Computed values

When Pb2TiRuO6 (space group I4/m, no. 87) is calculated with DFT-PBEsol, the ΔEf is -1.7 eV/atom.
When HfSiC2 (space group R3m) is calculated with PBE+SOC, the hole conductivity effective mass (directional harmonic mean) is 1.270 m_0.
When ScInGa2O6 (space group P-3m1, no. 164) is calculated with DFT-PBEsol (remark: without LO-TO splitting), the highest-frequency Γ mode without LO–TO splitting is 664 1/cm.
When Mg2AgCd (space group Fm-3m) (+2% uniaxial strain along [111]) is calculated with PET-MAD-S 1.6 (machine-learned potential), the E(ε) − E(0) is 2.691 meV per atom and the uniaxial stress σ (positive in tension) is 2.186 GPa.
When ZrNbSi4 (space group F222, no. 22) is calculated with PET-OMat-S (machine-learned potential), the bulk elastic modulus is 143 GPa.
When In3GaO6 (space group R32) (R32 order with 50% unlike pairs) is calculated with DFT-PBE, the total-energy difference E − E(ordered R3) is 17.73 meV per atom.
We ran PBE0@PBE on a nanosheet of aluminium nitride (uniaxial strain of -1.6% parallel to the shortest primitive vector) and found that its VBM depth below vacuum is 6.6 eV.
We ran PET-MAD-S 1.6 (machine-learned potential) on disilicon dinitride oxide (space group Cmc2_1, no. 36) (under 5 GPa pressure) and found that its volume per atom is 11 Å3/atom. Experiment gives Si2N2O (Cmc21) at ambient pressure a volume of 11.76 Å³/atom (diffraction).
When face-centered cubic columbium is calculated with DFT (LDA), the N(E) within ~0.2 eV of EF is 1.515 states/eV per atom and the ⟨vF⟩ is 5.137 10⁵ m/s.
We ran DFT-r2SCAN on Ge2Sb2S5 (space group Cm, no. 8) (ε_biax = -1% in the (001) plane) and found that its volume per atom is 24 Å3/atom.
When monoclinic aluminum orthoniobate (ε_biax = +3% in the (100) plane) is calculated with HSE06@PBE, the calculated smallest direct gap is 5.576 eV.
When carbon dioxide (space group Ima2, no. 46) (ε_biax = -2% in the (010) plane) is calculated with DFT-PBEsol, the E(ε) − E(0) is 7.746 meV per atom and the half-trace of the in-plane stress tensor (compression negative) is -6.461 GPa.
We ran DFT-PBE on TiCo6Ge3Si3 (space group P3m1, no. 156) (ε_biax = -2% in the (0001) plane) and found that its N(E) within ~0.4 eV of EF is 0.740 states/eV per atom, its spin polarisation near the Fermi level is -1.26 %, its largest local magnetic moment (spin contribution) is 0.326 μ_B, its E(ε) − E(0) is 11.05 meV per atom and its half-trace of the in-plane stress tensor (compression negative) is -7.608 GPa.
We ran rev-vdW-DF2 on NiSiH6 (space group P4/mmm, no. 123) and found that its N(E) within ~0.2 eV of EF is 0.178 states/eV per atom.
When rutile WO2 (space group P42/mnm) is calculated with r2SCAN+SOC, the N(E) within ~0.2 eV of EF is 0.229 states/eV per atom.
When tetragonal zirconium oxide (uniaxially strained by -0.75% along [110]) is calculated with DFT-PBEsol, the E(ε) − E(0) is 0.918 meV per atom and the uniaxial stress σ (positive in tension) is -3.216 GPa.